Calculated properties

vacancy-ordered double perovskite Rb2SnCl6, ε_[110] = +1.5%, uniaxial; HSE06; theoretical smallest direct gap 3.841 eV [observed: unstrained Rb2SnCl6 (Fm-3m): optical gap 4.42 eV (powder, diffuse reflectance)]
Sr2HfRuO6 [I4/m], +1% (001) biaxial strain; PBE; density of states within about 0.2 eV of the Fermi level 0.270 states/eV per atom; spin polarisation near the Fermi level -97.78 %; largest spin moment on one atom 1.408 μB
Ca2CuSbO4 [P4/mmm]; PBE+D3(BJ) (remark: doubtful: it includes the strain energy of another functional's geometry); formation energy -1.74 eV per atom
SnGe9Si2 [P3m1], -1.2% (0001) biaxial strain; PBEsol; volume 22.8 Å³ per atom
HfZrCrN3 [Imm2], under 8 GPa pressure; PBEsol (remark: doubtful); longest distance from Cr to its first shell of neighbours 1.759 Å; change in volume -2.768 %
AuIn8Sb [C222]; PET-OMat-S (machine-learned potential); formation energy -0.07 eV per atom
TiAsCl [P3m1]; HSE06; theoretical band gap 1.21 eV
GeTe, sheet; MACE-MPA-0 (machine-learned potential) (remark: doubtful: it relaxed to a cell whose proportions differ from the given one's by over 8%); mean in-plane Young's modulus of the sheet 23.35 N/m